Compound & Space group & Case & observed & Theory & Result \\
\hline
columbite CaNb2O6 & - & - & volume 12.41 Å³/atom (diffraction) & r2SCAN & volume per atom 12.6 Å3/atom \\
Li2WSe4 & I-4, No. 82 & - & - & r2SCAN+rVV10 & calculated smallest valence-to-conduction band separation at the same k-point 1.92 eV \\
NaLa2BiSeS & P-3m1, No. 164 & - & - & rev-vdW-DF2 & volume per atom 29.7 Å3/atom \\
ScAsS3 & Pnma, No. 62 & - & - & r2SCAN+rVV10 & bulk modulus K 20 GPa \\
Sn5Sb6 & R-3m & - & - & r2SCAN & Fermi velocity (RMS average) 9.65 10⁵ m/s; plasma frequency ω_p along a 5.84 eV; ω_p (E ∥ b) 5.84 eV; ħω_p,c 4.52 eV \\
Ag3Ru4Te8SBr & Pmn21, No. 31 & - & - & r2SCAN+rVV10, with independent particles & extinction coefficient k of the film at 365 nm 2.54; n_film(365 nm) 3.46 \\
BaPdAs2O7 & C2/m & - & - & r2SCAN+rVV10 & theoretical density 4.90 g/cm^3; energy above the convex hull of competing phases 73 meV atom⁻¹; cohesive energy E_c 4.63 eV atom⁻¹ \\
Cr4Ti5GeO18 & P1 & - & - & r2SCAN+U & theoretical density 4.70 g/cm^3; energy above the convex hull of competing phases 28 meV atom⁻¹ \\
Ta3Mo4Sb & R3, No. 146 & - & - & r2SCAN & volume per atom 17.1 Å3/atom \\
FeCoAs2 & Pmn21 & - & - & r2SCAN & bulk modulus K 125 GPa \\
TiCu3 & P4/nmm, No. 129 & - & - & r2SCAN & volume per atom 12.8 Å3/atom \\
(310)-oriented Ta2O3F3 surface & I213, No. 199 & - & - & r2SCAN & surface formation energy 0.84 J/m2 \\
TiSnO4 & I-4m2 & - & - & HSE06 & E_f -2.37 eV atom⁻¹ \\
Tm3S4 & C2/m & (201) surface & - & r2SCAN+rVV10 & work function Φ 3.46 eV \\
La2ThH6 & I4/mmm, No. 139 & - & - & r2SCAN & volume per atom 14.6 Å3/atom \\
GaZr3N2 & P63/mmc, No. 194 & - & - & phonons alone in r2SCAN, at 300 K & r2SCAN electron mean free path at 300 K, including any spin-orbit correction 3.3 nm; intrinsic (phonon-limited) resistivity ρ at 300 K 67.59 micro-ohm cm \\
GaSe & P-3m1, No. 164 & - & - & r2SCAN & calculated Kane energy at the minimum direct band gap 2.66 eV \\
LiMg3Be7BN8 & P3m1, No. 156 & - & - & MPB, on r2SCAN with the gap of HSE06 & shortest anomalous-dispersion wavelength λ_min of a waveguide 505 nm \\
RbZn2Sb2 & I4/mmm & (001) surface & - & r2SCAN & surface formation energy 0.27 J/m2 \\
Zr2MoN2 & P4/nmm, No. 129 & spin-orbit: if heavy & - & phonons alone in r2SCAN, at 300 K & intrinsic (phonon-limited) resistivity ρ_e-ph at T = 300 K (r²SCAN plus SOC correction, if any) 19.47 micro-ohm cm; r2SCAN electron mean free path at 300 K, including any spin-orbit correction 8.8 nm \\
TaIr2 & I41/amd & - & - & r2SCAN & net magnetic moment μ 0.00 μ_B/atom \\
(0001)-oriented Cs6ZnTl6Ge6 surface & R-3, No. 148 & - & - & r2SCAN & surface formation energy 0.19 J/m2 \\
(221)-oriented KCo2Al8Si surface & Cmmm, No. 65 & without spin polarization & - & r2SCAN & work function Φ 4.01 eV \\
YScSe2 & R-3m & - & - & r2SCAN & theoretical density 5.48 g/cm^3; cohesive energy E_c 5.20 eV atom⁻¹; total DOS at the Fermi energy 0.553 per eV per atom \\
hexagonal perovskite RbMgH3 & P63/mmc, No. 194 & temperature: 300 & - & r2SCAN & κ_L along c at 300 K (r2SCAN-BTE) 7.06 W/(m K) \\
LiAu7 & Fm-3m, No. 225 & spin-orbit: if heavy & - & the Boltzmann equation for a metal (on r2SCAN's electron-phonon coupling, with PBEsol's spin-orbit correction) & intrinsic (phonon-limited) resistivity ρ at 300 K 7.19 micro-ohm cm; ρ_ph(300 K) along the best-conducting direction (r2SCAN, SOC-corrected where applicable) 7.19 micro-ohm cm; resistivity anisotropy ρ_max/ρ_min (r2SCAN, with any spin-orbit correction) 1.00; r2SCAN electron mean free path at 300 K, including any spin-orbit correction 15.8 nm; Drude relaxation time at 300 K (r2SCAN, with any spin-orbit correction) 13.7 fs \\
ZrAl3C3 & P63/mmc & - & - & r2SCAN & polarization contrast in reflectance at 555 nm 11 points \\
(110)-oriented NbWGeSi3 surface & P4mm, No. 99 & - & - & r2SCAN & work function Φ 4.17 eV \\
FeZr2(PO4)3 & R-3c, No. 167 & - & - & r2SCAN+U & theoretical density 3.51 g/cm^3; energy above the convex hull of competing phases 78 meV atom⁻¹ \\
KTiTaO5 & Pnma & - & - & r2SCAN & lattice thermal conductivity along the most conductive direction at 300 K (BTE, r2SCAN) 4.30 W/(m K) \\
ordered Mg0.25Cd0.25Zn0.5Sb & P21, No. 4 & temperature: 900, bands: hse06, carriers: holes, doping: 19 & - & AMSET without the carriers' screening of phonons (r2SCAN's bands fitted to HSE06's, with spin-orbit coupling) & Seebeck coefficient calculated with AMSET at 900 K and a hole concentration of 10¹⁹ cm⁻³ 349 uV/K; AMSET power factor S²σ at optimal hole doping at 900 K 31.9 μW/(cm K²); (S²σ)_max for hole doping along the highest-PF axis (AMSET, T = 900 K) 41.2 μW/(cm K²); AMSET p-type PF_best/PF_worst at 900 K and the optimal doping for the best axis 1.8; maximum p-type thermoelectric figure of merit at 900 K (assumed κ_L) 1.41 \\
Li6Pd5As & C2/m & (001) surface & - & r2SCAN & work function Φ 1.95 eV \\